Al2B (P63/mmc, hexagonal) by rVV10 => mean atomic volume 16 Å3/atom
Ag2Sc3In (P4/mmm, tetragonal) by GGA-PBEsol => mean atomic volume 20 Å3/atom
zinc-blende cadmium selenide (F-43m, cubic) by r²SCAN => mean atomic volume 29 Å3/atom [experimental value: CdSe (P63mc): volume 28.05 Å³/atom (diffraction)]
InZrLiCa (F-43m, cubic) by r²SCAN => mean atomic volume 24 Å3/atom
Al2InAsSb2 (P3m1, trigonal) by MACE-MPA-0 (machine-learned potential) => mean atomic volume 30 Å3/atom
Al2Ag2STe3 (C2, monoclinic), at 1.5 GPa by HSE => mean atomic volume 27 Å3/atom
In3B2NP4 (R3m, rhombohedral) by HISS => mean atomic volume 17 Å3/atom
Ag3Rb2FrP2 (R-3m, rhombohedral) by GGA-PBEsol => mean atomic volume 29 Å3/atom